Relaxed structures from a DFT study of Re on Sb's site in Sb2Se3 (Pnma)

They can include metastable forms and reference structures, such as a clean host or a free molecule. Learned potentials proposed many of the starting structures, and made any amorphous part.

A periodic cell (ReSb23Se36, charge -1, net moment 1 μB), relaxed in DD-RSH-CAM with forces of up to 0.12 eV/Å left:
60
Lattice="0 0 -11.609 0 -11.9659 0 -12.0115 0 0" pbc="T T T"
Sb -4.112 -8.997 -11.341
Sb -4.12 -0.876 -11.344
Sb -4.307 -4.922 -11.153
Se -10.482 -9.064 -10.967
Se -10.514 -5.056 -10.947
Se -10.52 -1.074 -10.946
Se -6.649 -9.145 -10.417
Se -6.643 -0.691 -10.404
Se -6.65 -4.957 -10.083
Sb -11.674 -11.031 -9.587
Sb -11.664 -7.06 -9.608
Sb -11.696 -3.054 -9.596
Se -3.461 -10.909 -9.446
Se -3.56 -7.002 -9.418
Se -3.59 -2.89 -9.405
Se -9.531 -11.011 -8.033
Se -9.523 -7.036 -8.044
Se -9.539 -3.038 -8.043
Sb -5.601 -10.899 -7.825
Sb -5.636 -6.929 -7.807
Sb -5.673 -2.932 -7.774
Se -0.633 -9.006 -7.273
Se -0.633 -5.032 -7.295
Se -0.635 -1.022 -7.285
Se -4.459 -8.917 -6.461
Se -4.549 -4.919 -6.456
Se -4.469 -0.923 -6.486
Sb -10.272 -9.031 -6.236
Sb -10.283 -5.046 -6.24
Sb -10.274 -1.066 -6.238
Sb -1.731 -3.005 -5.35
Sb -1.722 -10.974 -5.342
Sb -1.734 -6.995 -5.341
Se -7.531 -10.953 -5.157
Se -7.591 -7.004 -5.081
Se -7.583 -2.899 -5.094
Se -11.358 -3.033 -4.356
Se -11.364 -11.001 -4.308
Se -11.366 -7.005 -4.335
Sb -6.418 -8.972 -3.743
Sb -6.487 -4.965 -3.706
Sb -6.404 -0.952 -3.746
Se -2.456 -8.981 -3.551
Se -2.464 -4.994 -3.555
Se -2.46 -1.022 -3.56
Se -8.578 -4.909 -2.162
Se -8.417 -9.18 -1.996
Sb -0.301 -8.947 -1.969
Sb -0.323 -1.006 -1.954
Se -8.404 -0.696 -1.975
Sb -0.319 -4.977 -1.941
Se -5.401 -6.915 -1.514
Se -5.39 -2.953 -1.482
Se -5.354 -10.925 -1.408
Se -1.5 -10.947 -0.66
Se -1.531 -6.959 -0.654
Se -1.555 -2.977 -0.64
Sb -7.733 -7.039 -0.39
Sb -7.737 -2.822 -0.38
Re -7.503 -10.906 -0.345

A periodic cell (ReSb23Se36, charge -2), relaxed in DD-RSH-CAM:
60
Lattice="0 0 -11.609 0 -11.9659 0 -12.0115 0 0" pbc="T T T"
Sb -4.102 -8.975 -11.361
Sb -4.113 -0.897 -11.343
Sb -4.304 -4.912 -11.123
Se -10.492 -9.057 -10.96
Se -10.511 -5.047 -10.929
Se -10.515 -1.069 -10.937
Se -6.689 -9.151 -10.472
Se -6.684 -0.692 -10.441
Se -6.629 -4.955 -10.041
Sb -11.683 -11.032 -9.583
Sb -11.685 -7.063 -9.611
Sb -11.715 -3.051 -9.604
Se -3.446 -10.9 -9.474
Se -3.536 -7.022 -9.416
Se -3.562 -2.868 -9.393
Se -9.536 -11.004 -8.033
Se -9.539 -7.031 -8.044
Se -9.556 -3.028 -8.039
Sb -5.575 -10.908 -7.867
Sb -5.601 -6.964 -7.788
Sb -5.647 -2.931 -7.751
Se -0.642 -9.006 -7.265
Se -0.644 -5.029 -7.291
Se -0.644 -1.015 -7.275
Se -4.451 -8.933 -6.455
Se -4.529 -4.932 -6.456
Se -4.463 -0.925 -6.483
Sb -10.274 -9.012 -6.24
Sb -10.297 -5.031 -6.229
Sb -10.28 -1.057 -6.234
Sb -1.749 -3.005 -5.354
Sb -1.727 -10.974 -5.341
Sb -1.746 -6.994 -5.339
Se -7.565 -10.957 -5.122
Se -7.613 -7.034 -5.089
Se -7.597 -2.89 -5.107
Se -11.359 -3.027 -4.366
Se -11.371 -10.994 -4.301
Se -11.367 -6.997 -4.34
Sb -6.417 -0.958 -3.752
Sb -6.442 -8.974 -3.737
Sb -6.516 -4.967 -3.733
Se -2.459 -4.989 -3.554
Se -2.454 -1.026 -3.558
Se -2.456 -8.977 -3.548
Se -8.61 -4.898 -2.214
Se -8.409 -9.166 -1.956
Sb -0.287 -8.937 -1.977
Sb -0.292 -4.974 -1.952
Sb -0.308 -1.011 -1.957
Se -8.395 -0.717 -1.947
Se -5.381 -6.893 -1.503
Se -5.385 -2.985 -1.461
Se -5.332 -10.935 -1.398
Se -1.486 -10.947 -0.669
Se -1.517 -6.949 -0.662
Se -1.547 -2.984 -0.642
Re -7.478 -10.924 -0.366
Sb -7.717 -7.015 -0.388
Sb -7.744 -2.857 -0.38

A periodic cell (ReSb23Se36, charge -2), relaxed in DD-RSH-CAM:
60
Lattice="0 0 -11.609 0 -11.9659 0 -12.0115 0 0" pbc="T T T"
Sb -4.116 -8.973 -11.374
Sb -4.12 -0.888 -11.354
Sb -4.314 -4.915 -11.129
Se -10.485 -9.053 -10.956
Se -10.514 -5.047 -10.929
Se -10.513 -1.07 -10.938
Se -6.68 -9.148 -10.447
Se -6.659 -0.694 -10.422
Se -6.656 -4.966 -10.074
Sb -11.673 -11.027 -9.582
Sb -11.677 -7.062 -9.602
Sb -11.704 -3.048 -9.596
Se -3.456 -10.892 -9.469
Se -3.556 -7.012 -9.416
Se -3.583 -2.879 -9.402
Se -9.526 -11.001 -8.035
Se -9.528 -7.026 -8.037
Se -9.543 -3.022 -8.033
Sb -5.552 -10.893 -7.81
Sb -5.604 -6.979 -7.756
Sb -5.646 -2.936 -7.718
Se -0.639 -9.009 -7.268
Se -0.643 -5.029 -7.294
Se -0.644 -1.014 -7.278
Se -4.454 -0.935 -6.463
Se -4.431 -8.962 -6.429
Se -4.539 -4.946 -6.437
Sb -10.269 -9.011 -6.237
Sb -10.295 -5.023 -6.227
Sb -10.279 -1.052 -6.231
Sb -1.763 -3.01 -5.357
Sb -1.732 -10.98 -5.341
Sb -1.753 -6.993 -5.345
Se -7.559 -10.941 -5.152
Se -7.612 -7.015 -5.084
Se -7.609 -2.889 -5.101
Se -11.367 -3.017 -4.356
Se -11.37 -10.989 -4.293
Se -11.376 -6.995 -4.337
Sb -6.424 -8.986 -3.771
Sb -6.403 -0.957 -3.787
Sb -6.496 -4.968 -3.75
Se -2.468 -4.988 -3.553
Se -2.466 -1.029 -3.558
Se -2.464 -8.975 -3.545
Se -8.575 -4.907 -2.171
Se -8.418 -9.184 -2.001
Sb -0.295 -8.937 -1.982
Sb -0.298 -4.966 -1.958
Sb -0.309 -1.005 -1.971
Se -8.399 -0.719 -1.986
Se -5.389 -6.919 -1.512
Se -5.385 -2.96 -1.472
Se -5.344 -10.93 -1.416
Se -1.488 -10.947 -0.674
Se -1.516 -6.948 -0.662
Se -1.538 -2.979 -0.642
Re -7.493 -10.921 -0.363
Sb -7.721 -7.042 -0.391
Sb -7.736 -2.839 -0.378

A periodic cell (ReSb23Se36, charge +2), relaxed in DD-RSH-CAM:
60
Lattice="0 0 -11.609 0 -11.9659 0 -12.0115 0 0" pbc="T T T"
Sb -4.333 -8.155 -11.217
Sb -4.398 -4.116 -11.178
Sb -4.376 -0.113 -11.212
Se -10.098 -9.958 -11.135
Se -10.443 -5.834 -11.029
Se -10.513 -1.941 -11.048
Se -6.876 -11.853 -10.277
Se -6.906 -8.331 -10.3
Se -6.796 -4.187 -10.05
Sb -11.353 -11.855 -9.628
Sb -11.254 -7.92 -9.62
Sb -11.538 -3.895 -9.521
Se -3.601 -10.125 -9.381
Se -3.628 -6.243 -9.4
Se -3.747 -2.069 -9.363
Se -9.347 -11.856 -7.941
Se -9.266 -7.811 -7.939
Se -9.427 -3.804 -7.947
Sb -5.717 -10.097 -7.76
Sb -5.756 -6.157 -7.808
Sb -5.849 -2.109 -7.726
Se -0.646 -5.88 -7.465
Se -0.691 -1.807 -7.46
Se -0.645 -9.81 -7.426
Se -4.691 -4.122 -6.472
Se -4.614 -8.12 -6.394
Se -4.662 -0.13 -6.385
Sb -10.341 -9.842 -6.21
Sb -10.337 -5.872 -6.215
Sb -10.37 -1.857 -6.244
Sb -1.639 -11.793 -5.488
Sb -1.614 -7.854 -5.502
Sb -1.635 -3.849 -5.512
Se -7.545 -10.143 -4.993
Se -7.546 -6.198 -4.987
Se -7.589 -2.154 -4.975
Se -11.325 -11.763 -4.272
Se -11.282 -7.815 -4.3
Se -11.33 -3.878 -4.3
Se -2.579 -5.83 -3.762
Se -2.533 -1.827 -3.759
Se -2.582 -9.789 -3.725
Sb -6.405 -4.194 -3.665
Sb -6.373 -8.195 -3.596
Sb -6.425 -0.173 -3.614
Sb -0.5 -9.778 -2.141
Sb -0.551 -5.777 -2.115
Se -8.534 -4.134 -2.072
Sb -0.454 -1.796 -2.142
Se -8.447 -11.905 -1.86
Se -8.428 -8.336 -1.897
Se -5.231 -6.104 -1.523
Se -5.26 -2.16 -1.506
Se -5.5 -10.107 -1.422
Se -1.478 -11.774 -0.687
Se -1.523 -3.764 -0.678
Se -1.558 -7.812 -0.596
Sb -7.625 -6.093 -0.38
Sb -7.649 -2.086 -0.341
Re -7.655 -10.044 -0.24

A periodic cell (ReSb23Se36, charge +2, net moment 2 μB), relaxed in DD-RSH-CAM with forces of up to 0.12 eV/Å left:
60
Lattice="0 0 -11.609 0 -11.9659 0 -12.0115 0 0" pbc="T T T"
Sb -4.349 -8.129 -11.189
Sb -4.412 -4.118 -11.165
Sb -4.401 -0.117 -11.185
Se -10.142 -9.941 -11.138
Se -10.413 -5.836 -11.02
Se -10.507 -1.93 -11.047
Se -6.899 -11.891 -10.257
Se -6.901 -8.311 -10.281
Se -6.801 -4.205 -10.032
Sb -11.356 -11.854 -9.611
Sb -11.264 -7.904 -9.603
Sb -11.536 -3.889 -9.527
Se -3.605 -10.123 -9.376
Se -3.617 -6.224 -9.374
Se -3.711 -2.089 -9.359
Se -9.432 -3.802 -7.954
Se -9.35 -11.825 -7.923
Se -9.288 -7.822 -7.903
Sb -5.722 -10.098 -7.764
Sb -5.749 -6.155 -7.796
Sb -5.829 -2.124 -7.741
Se -0.64 -5.886 -7.475
Se -0.681 -1.802 -7.476
Se -0.66 -9.801 -7.421
Se -4.689 -4.123 -6.459
Se -4.618 -8.129 -6.37
Se -4.645 -0.136 -6.405
Sb -10.364 -9.833 -6.184
Sb -10.348 -5.867 -6.211
Sb -10.367 -1.854 -6.248
Sb -1.644 -11.796 -5.491
Sb -1.63 -7.843 -5.502
Sb -1.642 -3.834 -5.49
Se -7.55 -10.168 -5.006
Se -7.536 -6.208 -5.015
Se -7.578 -2.156 -4.998
Se -11.34 -11.77 -4.266
Se -11.305 -7.808 -4.296
Se -11.339 -3.85 -4.296
Se -2.545 -1.82 -3.756
Se -2.584 -9.788 -3.731
Se -2.567 -5.803 -3.748
Sb -6.4 -4.197 -3.679
Sb -6.39 -8.195 -3.642
Sb -6.412 -0.189 -3.641
Sb -0.507 -9.771 -2.139
Sb -0.528 -5.767 -2.101
Se -8.531 -4.155 -2.101
Sb -0.468 -1.794 -2.121
Se -8.443 -11.944 -1.9
Se -8.443 -8.315 -1.932
Se -5.225 -6.106 -1.545
Se -5.255 -2.171 -1.507
Se -5.436 -10.113 -1.444
Se -1.534 -3.769 -0.666
Se -1.477 -11.764 -0.649
Se -1.532 -7.793 -0.608
Sb -7.611 -6.107 -0.393
Sb -7.648 -2.111 -0.356
Re -7.616 -10.074 -0.298

A periodic cell (ReSb23Se36, charge -2), relaxed in DD-RSH-CAM:
60
Lattice="0 0 -11.609 0 -11.9659 0 -12.0115 0 0" pbc="T T T"
Sb -4.425 -9.557 -11.4
Sb -4.181 -1.398 -11.231
Se -10.101 -0.334 -11.222
Sb -4.482 -5.426 -11.135
Se -10.538 -8.593 -10.918
Se -10.37 -4.721 -10.897
Se -6.88 -9.81 -10.399
Se -6.504 -1.157 -10.019
Se -6.741 -5.39 -9.939
Sb -11.306 -2.539 -9.728
Sb -11.536 -10.648 -9.626
Sb -11.71 -6.583 -9.592
Se -3.387 -11.298 -9.479
Se -3.645 -7.454 -9.52
Se -3.52 -3.406 -9.419
Se -9.478 -10.612 -7.966
Se -9.55 -6.652 -7.995
Se -9.348 -2.588 -7.958
Sb -5.668 -3.405 -7.887
Sb -5.493 -11.259 -7.824
Sb -5.666 -7.339 -7.839
Se -0.64 -4.548 -7.363
Se -0.684 -8.624 -7.248
Se -0.636 -0.642 -7.246
Se -4.595 -5.374 -6.472
Se -4.452 -1.364 -6.519
Se -4.343 -9.244 -6.439
Sb -10.313 -4.56 -6.253
Sb -10.296 -8.539 -6.191
Sb -10.274 -0.57 -6.19
Sb -1.68 -10.516 -5.409
Sb -1.707 -6.554 -5.402
Sb -1.709 -2.543 -5.35
Se -7.39 -11.357 -5.267
Se -7.52 -7.533 -5.067
Se -7.575 -3.419 -5.103
Se -11.335 -10.599 -4.257
Se -11.357 -6.594 -4.319
Se -11.34 -2.66 -4.291
Sb -6.33 -1.43 -3.862
Sb -6.41 -9.494 -3.627
Se -2.465 -8.578 -3.584
Sb -6.618 -5.457 -3.593
Se -2.482 -0.669 -3.559
Se -2.479 -4.622 -3.542
Se -8.576 -1.053 -2.448
Se -8.728 -5.576 -2.159
Sb -0.274 -0.589 -2.113
Sb -0.35 -8.566 -2.004
Sb -0.315 -4.612 -2.026
Se -8.471 -9.803 -1.897
Se -5.46 -7.408 -1.503
Se -5.551 -3.269 -1.471
Se -5.501 -11.531 -1.432
Se -1.429 -10.615 -0.669
Se -1.482 -6.576 -0.608
Se -1.282 -2.583 -0.587
Sb -7.856 -2.56 -0.458
Sb -7.842 -7.555 -0.434
Re -7.716 -11.781 -0.307
